First-principles data

zincblende NbN / PET-OMat-S (machine-learned potential) / volume: 13.7 Å³/atom [observed: NbN (Fm-3m): volume 10.52 Å³/atom (diffraction)]
Tl3AsSe2S [#8] / LAK / volume: 32.4 Å³/atom
NdMn2Si2 [#139] / PET-OMat-S (machine-learned potential) / volume: 16.5 Å³/atom [observed: volume 16.73 Å³/atom (diffraction)]
ordered Si0.875Ge0.125 [#215] / r2SCAN meta-GGA / volume: 20.5 Å³/atom
ZnSnSb2 [#43] / MACE-MPA-0+D3(BJ) (machine-learned potential) / volume: 30.9 Å³/atom
Hf3SSe5 [Cm] / PET-OMAD-S+D3(BJ) (machine-learned potential) / volume: 22.2 Å³/atom
ordered In0.25Al0.75 [#65] / DFT (PBEsol) / volume: 18.7 Å³/atom
galena (PbS) / r2SCAN meta-GGA / volume: 26.7 Å³/atom [observed: volume 26.06 Å³/atom (250 K, diffraction)]
Lu2S3 [#167] / r2SCAN meta-GGA / volume: 23.8 Å³/atom
GeSiC [#12] / DFT (PBE) / volume: 14.7 Å³/atom
ordered Cd0.25Hg0.25Zn0.5Se [#6] / Stillinger-Weber (force field) / volume: 25.2 Å³/atom
ordered ZnS0.4Se0.2Te0.4 [#44] / Stillinger-Weber (force field) / volume: 23.9 Å³/atom
CdSnO3 [#12] / MACE-MPA-0+D3(BJ) (machine-learned potential) / volume: 13.7 Å³/atom
Al2GaAs3 [#1] / PET-OMat-S (machine-learned potential) / volume: 23.6 Å³/atom
Co2NiCu [#139] / DFT (PBEsol) / volume: 10.7 Å³/atom
Zr2VC3 [#71] / DFT (PBEsol) / volume: 11.4 Å³/atom
CoSe [P63/mmc] / DFT (PBEsol) / volume: 13.9 Å³/atom [observed: volume 15.12 Å³/atom (diffraction)]
Mg5ZnO6 [#65] / MACE-MPA-0+D3(BJ) (machine-learned potential) / volume: 9.4 Å³/atom
ordered Hf0.2Ti0.8N [#87] / PET-OMat-S (machine-learned potential) / volume: 10.1 Å³/atom
CaCd2C3N6 [#12] / rev-vdW-DF2 / volume: 13.9 Å³/atom
monoclinic BaBiO3 [#12] / DFT (PBE) / volume: 17.1 Å³/atom [observed: volume 16.42 Å³/atom (diffraction)]
ZrVSe4 [#7] / DFT (PBEsol) / volume: 21.2 Å³/atom
Y2ScSb3 [#71] / MACE-MPA-0 (machine-learned potential) / volume: 28.5 Å³/atom
HfZrSiN4 [#24] / DFT (PBEsol) / volume: 12.3 Å³/atom
ZrTaC2 [#166] / PET-OMat-S (machine-learned potential) / volume: 12.0 Å³/atom
Sn2GeZnO4 [Pm] / r2SCAN+rVV10 / volume: 16.1 Å³/atom
Fe2O3 [#167] / CHGNet 0.3.0 (machine-learned potential) / volume: 10.7 Å³/atom [observed: Fe2O3 (C2/c): volume 10.07 Å³/atom (293 K, diffraction)]
CaAgAs [#189] / PET-MAD-S 1.6 (machine-learned potential) / volume: 21.3 Å³/atom [observed: volume 21.32 Å³/atom (diffraction)]
TiSe [Pnma] / r2SCAN meta-GGA / volume: 17.5 Å³/atom [observed: volume 17.56 Å³/atom (diffraction)]
LaCoSi [#129] / DFT (PBEsol) / volume: 19.1 Å³/atom
EuB6 [#221] / PET-OMat-S (machine-learned potential) / volume: 10.3 Å³/atom [observed: volume 10.51 Å³/atom (diffraction)]
In4GaPAs4 [R3m] / DFT (PBEsol) / volume: 26.5 Å³/atom